First-principles data

Within r2SCAN meta-GGA, ScZrAs2 (R-3m) is found to have a B0 of 108 GPa.

Within r2SCAN+rVV10, trigonal Cs₃Al₁₁O₁₈ (P-3m1) is found to have a B0 of 112 GPa.

rhombohedral TlErTe₂ (R-3m) was studied in r2SCAN+rVV10, where its B0 equals 37 GPa.

Within DFT (PBEsol), Mg2Cu3Be (P63/mmc) is found to have a B0 of 102 GPa.

Within r2SCAN+rVV10, monoclinic Sn₂(OH)Cl₂F₃ (C2/m) is found to have a B0 of 18 GPa.

triclinic Hg₂Mo₃I₇Br (P-1) was studied in r2SCAN+rVV10, where its B0 equals 13 GPa.

Within r2SCAN meta-GGA, Ni45IrTe32 (Pm) is found to have a B0 of 73 GPa.

monoclinic thallous thiocarbonate (C2/c) was studied in r2SCAN+rVV10, where its B0 equals 20 GPa.

trigonal HgZn₂Si₈P₂ (P-3m1) was studied in r2SCAN+rVV10, where its B0 equals 71 GPa.

Zr2SiAs3 (P-4m2) was studied in r2SCAN meta-GGA, where its B0 equals 120 GPa.

triclinic Na₈Sn₄O₁₁ (P1) was studied in r2SCAN meta-GGA, where its B0 equals 78 GPa.

rutile-type zirconium(IV) oxide was studied in r2SCAN meta-GGA, where its B0 equals 213 GPa. When ZrO2 (P21/c) is measured, the bulk modulus is 159 GPa (powder, 298 K, synchrotron X-ray diffraction under hydrostatic pressure).

Ti6BAs2 (P-62m) was studied in r2SCAN meta-GGA, where its B0 equals 156 GPa.

Within r2SCAN meta-GGA, tetragonal NbRh₄Zn₂Ga (P4/mmm) is found to have a B0 of 216 GPa.

orthorhombic BeAl₂SnN₄ (Pmc2₁) was studied in r2SCAN meta-GGA, where its B0 equals 188 GPa.

Within r2SCAN+rVV10, cubic Ga₃Ge₂As₃ (I2₁3) is found to have a B0 of 71 GPa.

CuAu-ordered copper aluminum selenide (P-4m2) was studied in r2SCAN+rVV10, where its B0 equals 76 GPa. Experiment gives CuAlSe2 (chalcopyrite, I-42d) a bulk modulus of 84 GPa.

Within r2SCAN+D4, orthorhombic diantimony tritelluride (Pnma) is found to have a B0 of 22 GPa. In experiments on Sb2Te3 (alpha, rhombohedral, R-3m), the bulk modulus is 36.1 GPa (powder, equation of state from earlier experiments).

monoclinic Nd₈O₉Se₃ (C2/m) was studied in r2SCAN meta-GGA, where its B0 equals 93 GPa.

Within r2SCAN+rVV10, B-Nb2O5 (C2/c) is found to have a B0 of 125 GPa.

Within r2SCAN+rVV10, K2TiSb2S6 (P-3) is found to have a B0 of 35 GPa.

cubic Sc₃Te₄ (I-43m) was studied in r2SCAN meta-GGA, where its B0 equals 45 GPa.

cubic Ir₁₆Si₉ (Fm-3m) was studied in DFT (PBEsol), where its B0 equals 276 GPa.

ScCoSi (P-62m) was studied in r2SCAN meta-GGA, where its B0 equals 123 GPa.

Within r2SCAN meta-GGA, CsTa4WSi10N20 (Amm2) is found to have a B0 of 87 GPa.

Ca9YCu8O16Cl4 (Cmmm) was studied in r2SCAN+rVV10, where its B0 equals 102 GPa.

Within r2SCAN+D4, Bi2HgO4 (C2/m) is found to have a B0 of 41 GPa.

rhombohedral Rb₂Ni₂C₆O₁₅ (R-3c) was studied in r2SCAN+U, where its B0 equals 38 GPa.

CuMgTeSe3O10 (P-1) was studied in r2SCAN+U+rVV10, where its B0 equals 68 GPa.

hexagonal GaAl₂C (P6₃/mmc) was studied in r2SCAN meta-GGA, where its B0 equals 115 GPa.

double perovskite Sr₂NiIrO₆ (P2₁/c) was studied in r2SCAN+U, where its B0 equals 151 GPa.

monoclinic BaCd₃S₄ (P2/c) was studied in r2SCAN meta-GGA, where its B0 equals 40 GPa.